First-principles data

TiNb4N5 (Immm) was studied in PBE+SOC (remark: doubtful: it includes the strain energy of another functional's geometry), where its formation energy equals -1.3 eV per atom.
tetragonal Pb2ZrSnO6 (I4mm) was studied in WC, where its hole mass (harmonic mean over directions) equals 0.654 m_e.
rhombohedral Sc3InN4 (R-3m) ([0001] axis strained uniaxially by +1.6%) was studied in DFT-PBEsol, where its mean transverse strain equals -0.297 %.
Within PBE+D3(BJ), rhombohedral sodium bifluoride (R-3m) ([0001] axis strained uniaxially by -1.2%) (remark: doubtful) is found to have a lowest optical phonon at the zone centre (negative if imaginary) of 159.8 cm⁻¹.
Within rev-vdW-DF2, orthorhombic ScBN2 (Amm2) (cell parameters taken from AlBN2) is found to have a mean distance to the nearest neighbour of 1.513 Å and a mean distance from the Sc site to its 3 nearest neighbours of 1.851 Å.
Within DFT-PBE, Ba2OTe (R-3m) is found to have an elastic constant C44 of 24.22 GPa, a shear modulus (Hill average) of 8.11 GPa, a Young's modulus (Hill average) of 22.79 GPa and a Poisson's ratio (Hill average) of 0.405.
rhombohedral Y2ScGaN4 (R-3m) was studied in DFT-PBEsol, where its volume equals 12 Å³ per atom.
rhombohedral Pb3ZnSSe3 (R3m) was studied in PET-OMat-S (machine-learned potential) (remark: without LO-TO splitting), where its highest zone-center phonon frequency equals 284 cm⁻¹.
Within DFT-PBEsol, cubic GaAl3N4 (P-43m) (pressure: 4 GPa) (remark: without LO-TO splitting) is found to have a highest zone-center phonon frequency of 719 cm⁻¹.
monoclinic Ga4Al2SbPAs4 (C2) (biaxial ε∥ = -1%, (001) plane) was studied in DFT (LDA), where its computed smallest direct gap equals 0.499 eV.
triclinic LuScFe2O6 (P1) was studied in DFT-r2SCAN, where its net magnetic moment equals 0.0 μB per atom.
Within DFT-PBEsol, cubic titanium orthosilicate (F-43m) (pressure: 2 GPa) is found to have a lattice constant a of 7.864 Å, a density of 1.911 g/cm³, a mean distance to the nearest neighbour of 1.646 Å, a shortest distance from Ti to its first shell of neighbours of 1.787 Å, a longest distance from Ti to its first shell of neighbours of 1.787 Å and a change in volume of -1.653 %.
Within PBE+U, TiVO4 (I-4m2) (-1% uniaxial strain along [001]) is found to have a net magnetic moment of 0.2 μB per atom.
Within rev-vdW-DF2, GeSb2Te4 (R3m) (+3.6% shear strain between [1-100] and [11-20]) is found to have a computed band gap of 0.0 eV.
Within DFT-PBEsol, trigonal Si3CGe2 (P3m1) (biaxial ε∥ = +1.5%, (0001) plane) is found to have an energy relative to the unstrained cell of 4.004 meV/atom and a mean in-plane stress, positive in tension of 2.601 GPa.
hexagonal molybdenum sulfide selenide (P-6m2) (biaxial ε∥ = +1.5%, (0001) plane) was studied in HSE06@PBE, where its computed smallest direct gap equals 1.851 eV.
Within DFT (LDA), trigonal SnSi5C3Ge3 (P3m1) (remark: doubtful: it includes the strain energy of another functional's geometry) is found to have a formation energy of 0.4 eV per atom.
When BaSi2 (P-3m1) is measured, the volume is 25.20 Å³/atom (diffraction). cubic barium disilicide (P4_132) was studied in DFT-r2SCAN, where its volume equals 25 Å³ per atom.
Within DFT-PBE, tetragonal CsAuBr3 perovskite (I4/mmm) is found to have a volume of 37 Å³ per atom.
Within DFT (LDA), trigonal Ga4Se3S (P3m1) (P3m1 ordering, 0% unlike pairs) (remark: doubtful: it includes the strain energy of another functional's geometry) is found to have a formation energy of -0.6 eV per atom.
NaFeF3 (Cmcm) (spins alternating (010) planes) was studied in PBE0, where its computed band gap equals 4.3 eV.
monoclinic Mg2YNbO6 (Cc) was studied in DFT-PBE, where its density equals 4.063 g/cm³, its mean distance to the nearest neighbour equals 1.975 Å, its lattice constant a equals 11.54 Å, its lattice constant b equals 8.098 Å, its lattice constant c equals 6.137 Å and its β of the conventional cell equals 111.6 °.
monoclinic Y2TaNbO8 (C2) (biaxial ε∥ = -2.25%, (100) plane) was studied in DFT (LDA) (remark: doubtful), where its hole mass (harmonic mean over directions) equals 2.086 m_e.
Experimentally, InN (F-43m) has a highest zone-centre phonon of 457 cm⁻¹ (film, Raman scattering). wurtzite indium nitride was studied in DFT (LDA) (remark: without LO-TO splitting), where its highest zone-center phonon frequency equals 582 cm⁻¹.
Within MACE-MPA-0 (machine-learned potential), θ-alumina (C2/m) ([001] axis strained uniaxially by -1.2%) is found to have an energy relative to the unstrained cell of 1.311 meV/atom and a uniaxial stress, positive in tension of -3.649 GPa.
tetragonal Sr2ScTe3F (I4mm) (pressure: 3 GPa) was studied in DFT-HSE06, where its computed smallest direct gap equals 1.494 eV.
orthorhombic MgZn6O7 (Imm2) (biaxial ε∥ = +2%, (001) plane) was studied in PBE+D3(BJ), where its mean electron effective mass equals 0.18 electron masses.
trigonal HgPbSSe (P3m1) was studied in HSE06@PBE, where its computed smallest direct gap equals 1.240 eV.
In the lab, Pt (Fm-3m) shows a longitudinal speed of sound of 3.96 km/s (298 K), a transverse speed of sound of 1.67 km/s (polycrystal, 293 K) and a Debye temperature of 226 K (from elastic constants, derived from measured sound speeds). Within CHGNet 0.3.0 (machine-learned potential), cubic platinum (Fm-3m) is found to have a longitudinal speed of sound in a polycrystal of 3.640 km/s, a transverse speed of sound in a polycrystal of 1.154 km/s and an elastic Debye temperature of 156.1 K.
Within DFT-PBE, NaGe3 (Pm-3m) (remark: doubtful) is found to have a mean Fermi velocity of 7.330 10⁵ m/s.
Measurements on BaTiO3 (P4mm) find a highest zone-centre phonon of 515 cm⁻¹ (single crystal, Raman). cubic BaTiO3 (Pm-3m) was studied in PET-OMat-S+D3(BJ) (machine-learned potential) (remark: without LO-TO splitting), where its highest zone-center phonon frequency equals 464 cm⁻¹.
La2BiAlO6 (P4/mmm) (at 3 GPa) was studied in DFT-PBE, where its computed band gap equals 0.0 eV.